## Mg1 Ni6 O7 (R-3)
r2SCAN+U results
total magnetic moment per atom: 0.00 Bohr magnetons per atom

## H1 Mn1 O3 P1 (R-3)
r2SCAN+U results
total magnetic moment per atom: 0.00 Bohr magnetons per atom

## sodium borohydride (R3)
r²SCAN results
total magnetic moment per atom: 0.00 Bohr magnetons per atom

## strontium tetraborate (C2)
r²SCAN results
total magnetic moment per atom: 0.00 Bohr magnetons per atom

## In1 La1 Pt2 Y1 (P42/mnm)
r²SCAN results
total magnetic moment per atom: 0.00 Bohr magnetons per atom

## Be1 C1 N2 (P41212)
GGA-PBE results
total magnetic moment per atom: 0.00 Bohr magnetons per atom

## B1 Eu1 Rh1 (I4/mmm)
GGA-PBE results
total magnetic moment per atom: 0.00 Bohr magnetons per atom

## SmRu2Ge2 (I4/mmm)
GGA-PBE results
remark: 4f moments left out
total magnetic moment per atom: 0.00 Bohr magnetons per atom

## BaPd2Sb2 (P4/mmm)
r2SCAN+rVV10 results
total magnetic moment per atom: 0.00 Bohr magnetons per atom

## Cs3 S1 Se2 (P-62m)
r2SCAN+rVV10 results
total magnetic moment per atom: 0.00 Bohr magnetons per atom

## K2 O3 Rh1 (Cmcm)
r²SCAN results
remark: the magnetic order is undecided
total magnetic moment per atom: 0.17 Bohr magnetons per atom

## Mn1 Ni1 O6 Tc2 (R3)
r²SCAN results
total magnetic moment per atom: 0.10 Bohr magnetons per atom

## As1 Au1 Sr2 (Fm-3m)
GGA-PBE results
total magnetic moment per atom: 0.00 Bohr magnetons per atom

## silver chromium diselenide (R3m)
r2SCAN+rVV10 results
total magnetic moment per atom: 0.00 Bohr magnetons per atom
experiment: saturation moment per atom = 0.7 μB (hexagonal delafossite-type, polar R3m, single crystal, in a saturating field, pulsed-field magnetization)

## H4 Mg1 Y3 (P-43m)
r²SCAN results
total magnetic moment per atom: 0.00 Bohr magnetons per atom

## Cu1 Mn2 Na1 P2 (I4mm)
r²SCAN results
total magnetic moment per atom: 0.00 Bohr magnetons per atom

## K1 Lu3 O5 (Cmcm)
GGA-PBE results
total magnetic moment per atom: 0.00 Bohr magnetons per atom

## ThCuGa (P63mc)
r²SCAN results
total magnetic moment per atom: 0.00 Bohr magnetons per atom

## Lu3 N1 Sn1 (Pm-3m)
GGA-PBE results
total magnetic moment per atom: 0.00 Bohr magnetons per atom

## Ga1 I7 Te1 (Cm)
r2SCAN+D4 results
total magnetic moment per atom: 0.00 Bohr magnetons per atom

## Cd1 Na2 Se2 (P212121)
r2SCAN+rVV10 results
total magnetic moment per atom: 0.00 Bohr magnetons per atom

## Cr3 F8 (P-1)
r2SCAN+U results
total magnetic moment per atom: 0.36 Bohr magnetons per atom

## Br4 Mg1 Rb2 (I4/mmm)
r²SCAN results
total magnetic moment per atom: 0.00 Bohr magnetons per atom

## calcium thiogallate (I-4)
vdW-DF3-opt2 results
total magnetic moment per atom: 0.00 Bohr magnetons per atom

## GST (P3m1)
rev-vdW-DF2 results
total magnetic moment per atom: 0.00 Bohr magnetons per atom

## Fe3 Ni4 V1 (Cmmm)
r2SCAN+rVV10 results
total magnetic moment per atom: 1.21 Bohr magnetons per atom

## K1 O9 S2 V1 (P212121)
r²SCAN results
total magnetic moment per atom: 0.00 Bohr magnetons per atom

## CsSnBr3 (R3c)
r²SCAN results
total magnetic moment per atom: 0.00 Bohr magnetons per atom

## LuMgRh4Bi2 (R-3m)
r²SCAN results
total magnetic moment per atom: 0.23 Bohr magnetons per atom

## CoFe5O8 (P2221)
r2SCAN+U results
total magnetic moment per atom: 0.50 Bohr magnetons per atom

## Ca3 Cd1 Cr8 O16 (Pm)
r2SCAN+U results
total magnetic moment per atom: 0.00 Bohr magnetons per atom

## lanthanum vanadate (P6222)
GGA-PBE results
total magnetic moment per atom: 0.00 Bohr magnetons per atom